{"compound": "Pb2SnTiO6", "space_group": "P4mm", "method": "PBEsol+U", "remark": "doubtful: it includes the strain energy of another functional's geometry", "relative energy vs. the P4/mmm polymorph [meV per atom]": 8.66}
{"compound": "cubic NaHg3", "space_group": "#221", "method": "DFT (PBEsol)", "bulk modulus K [GPa]": 30}
{"compound": "monoclinic NiWO4", "space_group": "#13", "system": "+1.5% biaxial strain in the (001) plane", "experiment": "unstrained NiWO4 (P2/c): volume = 10.65 Å³/atom (diffraction)", "method": "DFT (PBE)", "V/N [Å^3/atom]": 11}
{"compound": "As2Se", "space_group": "I41/amd", "method": "PET-OMAD-S (machine-learned potential)", "formation energy [eV atom⁻¹]": 0.0}
{"compound": "Ca2NF", "space_group": "P-3m1", "method": "SevenNet-0+D3(BJ) (machine-learned potential)", "elastic modulus C44 [GPa]": 6.73}
{"compound": "tetragonal ScAg2", "space_group": "#139", "method": "DFT (PBEsol)", "formation energy [eV atom⁻¹]": -0.3}
{"compound": "tetragonal NaPb5", "space_group": "#113", "method": "PET-OMat-S (machine-learned potential)", "remark": "without LO-TO splitting", "highest phonon wavenumber at q = 0 (without LO–TO splitting) [cm-1]": 158}
{"compound": "hexagonal Mn6GaSn", "space_group": "#187", "system": "no spin", "method": "AM05", "remark": "doubtful: it includes the strain energy of another functional's geometry", "ΔE vs. FM start [meV per Mn atom]": 109.7}
{"compound": "ThNi2Ge2", "space_group": "I4/mmm", "system": "-0.75% biaxial strain in the (001) plane", "method": "DFT (PBEsol)", "V/N [Å^3/atom]": 16}
{"compound": "monoclinic ZrSn3O8", "space_group": "#3", "method": "rigid-ion Morse (force field)", "V/N [Å^3/atom]": 12}
{"compound": "β-Ge3N4", "method": "DFT-LDA", "calculated direct gap E_g,dir [eV]": 2.288}
{"compound": "hexagonal Na6SbBi", "space_group": "#187", "method": "DFT (PBE)", "remark": "doubtful", "elastic modulus C44 [GPa]": 7.61, "Hill-averaged Poisson ratio": 0.244, "longitudinal wave velocity of the polycrystalline aggregate [km/s]": 3.209, "transverse elastic wave velocity in the polycrystal [km/s]": 1.867, "Debye temperature derived from elastic moduli [K]": 197.1}
{"compound": "hexagonal ordered W0.5Mo0.5S2", "space_group": "#187", "system": "+1.5% biaxial strain in the (0001) plane", "method": "DFT (PBE)", "remark": "doubtful: it includes the strain energy of another functional's geometry", "E_strained − E_unstrained [meV per atom]": -4.164}
{"compound": "CdZnS2", "space_group": "P3m1", "system": "-1% uniaxial strain along [0001]", "method": "SevenNet-l3i5+D3(BJ) (machine-learned potential)", "V/N [Å^3/atom]": 22}
{"compound": "33R-SiC", "system": "+1.6% uniaxial strain along [0001]", "experiment": "unstrained SiC (cubic, F-43m): smallest direct gap = 6.0 eV (300 K)", "method": "HSE06 hybrid DFT", "calculated direct gap E_g,dir [eV]": 4.110}
{"compound": "rhombohedral Sc6YN7", "space_group": "#166", "method": "PET-OMAD-S (machine-learned potential)", "lowest zone-center optical phonon frequency (negative if imaginary) [cm-1]": 92.34}
{"compound": "orthorhombic Ga2AlAs3", "space_group": "#44", "system": "+0.8% biaxial strain in the (001) plane", "method": "HSE06@PBE", "calculated direct gap E_g,dir [eV]": 1.490}
{"compound": "orthorhombic ScNbSi2", "space_group": "#26", "system": "-1.5% biaxial strain in the (001) plane, other dimensions held", "method": "DFT (PBE)", "density of states within about 0.2 eV of the Fermi energy [states/eV per atom]": 0.258, "E_strained − E_unstrained [meV per atom]": 8.609, "mean in-plane stress σ_∥ (positive = tensile) [GPa]": -5.585}
{"compound": "trirutile Ta2VO6", "system": "no spin", "method": "BLYP", "remark": "doubtful: it includes the strain energy of another functional's geometry", "energy relative to the ferromagnetically initialized configuration [meV per V atom]": 773.5}
{"compound": "tetragonal Cd2SO", "space_group": "#123", "system": "+0.5% biaxial strain in the (110) plane", "method": "r2SCAN meta-GGA", "E_strained − E_unstrained [meV per atom]": 0.443, "mean in-plane stress σ_∥ (positive = tensile) [GPa]": 0.835}
{"compound": "tetragonal ordered Hf0.5Zr0.5GeO4", "space_group": "#82", "method": "HSE06@PBE", "calculated energy band gap [eV]": 5.8}
{"compound": "orthorhombic HYO2", "space_group": "#31", "method": "HSE06@PBE", "calculated energy band gap [eV]": 6.5}
{"compound": "tetragonal ZrO2", "space_group": "#137", "system": "+3.6% uniaxial strain along [110], other dimensions held", "method": "DFT (PBEsol)", "electron band mass [m0]": 0.73}
{"compound": "monoclinic Fe2IrNi", "space_group": "#10", "method": "SevenNet-l3i5 (machine-learned potential)", "remark": "not the ground state", "lowest zone-center optical phonon frequency (negative if imaginary) [cm-1]": 32.28}
{"compound": "rhombohedral HfWTi3C5", "space_group": "#160", "method": "PET-OMAD-S (machine-learned potential)", "elastic modulus C44 [GPa]": 191.2}
{"compound": "hexagonal InGaGe", "space_group": "#194", "method": "PET-OMat-S (machine-learned potential)", "remark": "doubtful: it relaxed to a cell whose proportions differ from the given one's by over 8%", "Voigt–Reuss–Hill shear modulus [GPa]": 9.74, "VRH Young's modulus [GPa]": 26.86, "elastic modulus C11 [GPa]": 67.40, "elastic modulus C12 [GPa]": 46.72, "elastic modulus C13 [GPa]": 28.84, "elastic modulus C33 [GPa]": 32.32}
{"compound": "cubic AgInCr4Se8", "space_group": "#216", "system": "-1.5% biaxial strain in the (111) plane", "method": "MACE-MPA-0 (machine-learned potential)", "E_strained − E_unstrained [meV per atom]": 3.364, "mean in-plane stress σ_∥ (positive = tensile) [GPa]": -1.591}
{"compound": "tetragonal ordered CaTi0.5Zr0.5O3", "space_group": "#123", "method": "SevenNet-l3i5 (machine-learned potential)", "lowest zone-center optical phonon frequency (negative if imaginary) [cm-1]": -262.4}
{"compound": "cubic TaP", "space_group": "#225", "method": "MACE-MPA-0 (machine-learned potential)", "V/N [Å^3/atom]": 15}
{"compound": "monoclinic La2YLuO6", "space_group": "#6", "system": "-0.8% biaxial strain in the (100) plane", "method": "DFT (PBE)", "electron band mass [m0]": 1.45}
{"compound": "trigonal VTaNb2N4", "space_group": "#156", "system": "P3m1 order with 9% unlike pairs", "method": "WC", "density of states within about 0.4 eV of the Fermi energy [states/eV per atom]": 0.179}
{"compound": "tetragonal VMnAs", "space_group": "#129", "experiment": "volume = 14.97 Å³/atom (diffraction)", "method": "r2SCAN meta-GGA", "remark": "doubtful: it relaxed to a cell whose proportions differ from the given one's by over 8%", "V/N [Å^3/atom]": 13}